Calculated properties

When Ti substituting for Bi (site 1 of 2) in Bi2FeAlO6 in R3 (1 in 8) is calculated with PBEsol, the substitutional energy is -3.43 eV. We ran PBEsol on Al5PAs4 in Imm2 (remark: doubtful) and found that its conduction-band effective mass is 0.31 m_0. When neutral Nᵢ in TaHfN₂ in #187 (36-atom cell, chemical potentials of the pure elements) is calculated with PET-OMAD-S (machine-learned potential), the defect formation energy is 3.61 eV. We ran HSE06@PBE on a free-standing 2D crystal of ordered InSe₀.₅S₀.₅ in #186 (1L) and found that its computed band-gap energy is 2.44 eV. We ran PBEsol on a (100) film of Fe2Co4Ni (about 10 Å thick (on the ordered crystal's own axes), with Pt for the outermost Co) and found that its workfunction is 5.22 eV. We ran PBEsol on the (11-20) surface of NbVN2 in P3m1 (9.2 Å film) and found that its E_surf is 1.70 J/m². When a free-standing 2D crystal of HfSeTe in #156 (number of layers: 5) is calculated with PBE, the DOS at the Fermi level is 0.221 states/eV per atom. We ran MACE-MPA-0 (machine-learned potential) on ZnMgSiS₄ in #74 and found that its B0 is 78 GPa. We ran vdW-DF-C09 on NaCl-type InAs (remark: doubtful) and found that its electronic density of states near the Fermi level (within about 0.4 eV) is 0.518 states/eV per atom. We ran PBE0@PBE on neutral V_Se (site 5 of 5) in ordered GaSe₀.₆₂₅S₀.₃₇₅ in #156 (48 atoms/cell) (remark: doubtful: the step to a band edge, which was taken from another method's bands, may not hold here) and found that its computed max. energy gap near EF is 1.703 eV and its computed occupied-unoccupied gap is 1.703 eV. When zinc-blende BP(110) (thickness t = 11.3 Å) is calculated with PBE, the mean distance to the closest neighbouring atom is 1.938 Å, the film thickness t from the outermost nuclear positions is 9.918 Å and the shortest nearest-neighbor distance is 1.895 Å. When ordered Ge₀.₅Si₀.₅O₂ in #113 is calculated with LDA, the computed minimum direct band gap is 2.967 eV. When a free-standing 2D crystal of ordered NiS₀.₅Se₀.₅ in #99 (1L) is calculated with rev-vdW-DF2, the ΔHf is -0.19 eV per atom. When NiPt in R-3m is calculated with PBEsol, the magnetization M is 0.51 Bohr magnetons per atom. In the lab, Ni0.5Pt0.5 (alloy, Fm-3m) shows a saturation moment per atom of 0.22 μB (average moment per atom). We ran PBEsol on a (001) surface slab of YbTe (approx. thickness 12 Å, Zn instead of the outermost Yb) and found that its workfunction is 5.28 eV. When the (010) surface of Ca2PbO4 in Pbam (9.7 Å film) is calculated with PBE, the ionization potential is 4.84 eV. We ran RPBE on MgKAs(100) in #129 (thickness t = 6.9 Å) (remark: doubtful: it includes the strain energy of another functional's geometry) and found that its E_surf is 0.52 J/m². We ran optB88-vdW on a sheet of InGaS2 in P63mc (3 layers) (remark: doubtful) and found that its ionization potential is 6.31 eV. When Pd(001) (thickness t = 3.9 Å) is calculated with SevenNet-0 (machine-learned potential), the E_surf is 1.33 J/m². Measurements on Pd (fcc, Fm-3m) find a mean surface energy of 2.1 J/m². We ran PET-MAD-S 1.6 (machine-learned potential) on WNbTe₄ in #8 (remark: doubtful: it includes the strain energy of another functional's geometry) and found that its ΔHf is -0.32 eV per atom. When a neutral Au vacancy in AuCuAl4 in Cccm (36-atom cell, from the pure elements) is calculated with PET-MAD-S 1.6 (machine-learned potential), the defect formation energy is 1.50 eV. When ordered PbGeS₀.₅Se₀.₅Te in #25 is calculated with PBE (remark: doubtful: the cell and its end members may not have kept one structure), the energy relative to the composition-weighted average of Pb₄SSeTe₂ and Ge₄SSeTe₂ in their Pmm2 forms is 38.14 meV per atom. We ran PBE on Sn₂Au₂CuAg(100) in #71 (thickness t = 4.1 Å) and found that its E_surf is 0.59 J/m². When Ga substituting for Ge in Ru2GeSi in P4/mmm (1 in 8) is calculated with PBEsol, the cell parameter a is 2.949 Å, the c is 5.933 Å, the average bond length at the dopant site (8 nearest neighbors) is 2.604 Å and the change in average atomic volume is -0.090 %.